| formula | symmetry | theory | formation enthalpy [eV/atom] | lab value |
|---|---|---|---|---|
| LiPF6 (lithium hexafluorophosphate) | Cmc21 | r2SCAN | -2.92 | LiPF6 (R-3): formation enthalpy = -2296 kJ/mol (298.15 K) |
| Ba2MgGe2 | P4/mbm | PBE | -0.41 | - |